PBE0 run on lithium silver sulfide LiAgS2 (Pnnm, #58) finished: computed lowest direct band-gap energy E_dir = 2.239 eV
GLLB-SC run on magnesium lead oxide MgPbO2, 2D sheet, both in-plane lattice constants changed by +1% finished: computed lowest direct band-gap energy E_dir = 4.133 eV
DFT-r2SCAN run on HfTiO4 (Pmmm), -3.6% uniaxial strain along [100] (remark: doubtful) finished: elastic strain energy = 19.97 meV/atom
PET-MAD-S 1.6 (machine-learned potential) run on CaCd2As2 (P-3m1) finished: Voigt–Reuss–Hill shear modulus = 30.18 GPa, VRH Young's modulus = 75.91 GPa, elastic constant C11 = 101.6 GPa, elastic constant C12 = 34.72 GPa, elastic constant C13 = 27.58 GPa, elastic constant C33 = 88.72 GPa
PBEsol+U run on hafnium zirconium titanium oxide HfZr2TiO8 (P2, #3), P2 ordered phase, 25% dissimilar pairs finished: computed bandgap energy = 3.12 eV
PET-MAD-S 1.6 (machine-learned potential) run on ruthenium silicide RuSi (P213, #198), constrained to the CoSi lattice finished: bulk modulus = 468 GPa
DFT-PBEsol run on Co (Fm-3m, #225) finished: bulk modulus = 237 GPa [experimental value: bulk modulus = 182 GPa (300 K)]
r2SCAN+D3(BJ) run on AlGa7P2As6 (R3, #146) finished: volume per atom = 20.1 Å^3/atom